| crystal | space group | case | functional | remark | result | experiment |
|---|---|---|---|---|---|---|
| orthorhombic C5 Ge1 Si4 Sn2 | Pmm2 | at 10 GPa | HISS | - | density of states N(E) averaged over approximately E_F ± 0.4 eV 0.034 states/eV per atom | - |
| ScTi3Bi2P2 | P3m1 | P3m1 order with 24% unlike pairs | GGA-PBEsol | doubtful: a label or description may not fit the structure that was computed | density of states N(E) averaged over approximately E_F ± 0.4 eV 0.644 states/eV per atom | - |
| CrTiN2 | Pm | on the lattice of CrWN2 | r2SCAN meta-GGA | - | density of states N(E) averaged over approximately E_F ± 0.4 eV 0.263 states/eV per atom; spin polarization near the Fermi level 5.70 %; maximum atom-resolved spin moment 2.492 μB | - |
| Mn2Fe4PdNi5 | Pmm2 | - | r2SCAN meta-GGA | doubtful: it relaxed to a cell whose proportions differ from the given one's by over 8% | density of states N(E) averaged over approximately E_F ± 0.4 eV 0.588 states/eV per atom; spin polarization near the Fermi level -50.67 %; maximum atom-resolved spin moment 3.890 μB | - |
| hexagonal ZrMn6Ge6 (zirconium manganese germanide) | P6/mmm | spins parallel | r2SCAN meta-GGA | - | density of states N(E) averaged over approximately E_F ± 0.4 eV 0.350 states/eV per atom; maximum atom-resolved spin moment 2.414 μB | ZrMn6Ge6 (P6/mmm): ordered moment 2.15 μB (for Mn, 2 K, neutron powder diffraction) |
| NbCo5 | Cmmm | no spin | r2SCAN meta-GGA | - | density of states N(E) averaged over approximately E_F ± 0.4 eV 1.481 states/eV per atom | - |
| monoclinic NiVO4 (nickel vanadium oxide) | C2/m | - | GGA-PBEsol | - | density of states N(E) averaged over approximately E_F ± 0.4 eV 0.369 states/eV per atom; spin polarization near the Fermi level 26.85 %; maximum atom-resolved spin moment 0.376 μB | - |
| monoclinic intermetallic Nb8Ni3Au | C2/m | - | HSE06 hybrid DFT | - | density of states N(E) averaged over approximately E_F ± 0.4 eV 0.577 states/eV per atom | - |
| hexagonal intermetallic Ti2PtAl3 | P63/mmc | +3% biaxial strain in the (0001) plane | MS-B86bl | - | density of states N(E) averaged over approximately E_F ± 0.4 eV 0.576 states/eV per atom; spin polarization near the Fermi level -16.28 %; maximum atom-resolved spin moment 0.985 μB | - |
| W2RhNi8 | C2/m | - | v2-sregTM | - | density of states N(E) averaged over approximately E_F ± 0.4 eV 0.963 states/eV per atom | - |
| orthorhombic PbRuO3 (lead ruthenium oxide) | Pnma | at 2 GPa | r2SCAN meta-GGA | - | density of states N(E) averaged over approximately E_F ± 0.4 eV 0.351 states/eV per atom; spin polarization near the Fermi level -64.20 %; maximum atom-resolved spin moment 1.205 μB | - |
| monoclinic S1 Ta4 Te7 | Pm | +4.5% biaxial strain in the (001) plane | DFT-LDA | - | density of states N(E) averaged over approximately E_F ± 0.4 eV 0.588 states/eV per atom | - |
| cubic Cr3 Ga4 Mn4 Mo4 W1 | P-43m | on the lattice of Mo4Cr3WMn4Al4 | r2SCAN meta-GGA | doubtful | density of states N(E) averaged over approximately E_F ± 0.4 eV 0.626 states/eV per atom; spin polarization near the Fermi level 24.02 %; maximum atom-resolved spin moment 3.476 μB | - |
| monoclinic Mo1 S6 Se2 Sn3 | C2/m | at 1 GPa | r2SCAN meta-GGA | - | density of states N(E) averaged over approximately E_F ± 0.4 eV 0.463 states/eV per atom | - |
| orthorhombic VFe2C (vanadium iron carbide) | Pna21 | - | GGA-PBEsol | - | density of states N(E) averaged over approximately E_F ± 0.4 eV 0.973 states/eV per atom; spin polarization near the Fermi level -14.58 %; maximum atom-resolved spin moment 0.696 μB | - |
| Zr5PtFe4 | P4/mmm | no spin | r2SCAN meta-GGA | - | density of states N(E) averaged over approximately E_F ± 0.4 eV 0.608 states/eV per atom | - |